* PdFePtNi9 [P4mm]: PBE E_form -0.05 eV/atom
* Hf4Ti4Si5 [Cmmm], -1.5% biaxial strain in the (001) plane: WC N(E) within ~0.4 eV of EF 0.802 states/eV per atom
* SnGeSi2O8 [P3m1]: PBE volume per atom 20.9 Å^3/atom
* LiY6In [P-6m2]: r²SCAN N(E) within ~0.2 eV of EF 1.233 states/eV per atom
* Fe2SeTe, 2D form: PBEsol net magnetic moment μ 0.90 Bohr magnetons per atom
* Ir3CoZr4Sb4 [P-43m]: MACE-MPA-0 (machine-learned potential) volume per atom 20.6 Å^3/atom
* ZrSnO3 [P4mm]: PBEsol density 6.021 g/cc, average nearest-neighbor distance 2.093 Å, a-axis length 4.061 Å, lattice parameter c 4.314 Å, d_min(Sn–any atom) 2.430 Å
* NiPdCoSi6 [Imm2], -1.6% [010] uniaxial strain: PBEsol N(E) within ~0.2 eV of EF 0.166 states/eV per atom, E_strain 1.137 meV per atom, uniaxial stress σ (positive in tension) -1.471 GPa
* InSb [F-43m], on the lattice of GaSb: PBE+D3 computed bandgap 0.69 eV; vs expt.: unstrained InSb (zincblende, F-43m): band gap = 0.17 eV (300 K)
* WMoSe4 [P-6m2], -0.75% biaxial strain in the (0001) plane: PET-OMat-S+D3(BJ) (machine-learned potential) wavenumber of the lowest-lying optical phonon at the Brillouin zone centre (negative if imaginary) 23.75 cm-1
* Al2InN3 [P6_3mc], sheared by +3.38% between the [1-100] and [0001] axes: PET-MAD-S 1.6+D3(BJ) (machine-learned potential) E_strain 3.283 meV per atom, τ_shear 2.589 GPa
* Ta2CrC2 [R-3m], spins ferromagnetic: PBEsol a-axis length 3.096 Å, lattice parameter c 20.94 Å, density 12.55 g/cc, average nearest-neighbor distance 2.113 Å
* rock-salt lanthanum monosulfide [Fm-3m]: r2SCAN+D4 volume per atom 25.2 Å^3/atom; vs expt.: volume = 25.08 Å³/atom (diffraction)
* MnTaB2 [Amm2], (010)-plane biaxial strain: +0.75%: PBEsol net magnetic moment μ 0.44 Bohr magnetons per atom
* Sn2Cu3Pd3 [R-3m]: PBE N(E) within ~0.2 eV of EF 0.339 states/eV per atom
* wurtzite SiGe: PBE volume per atom 21.9 Å^3/atom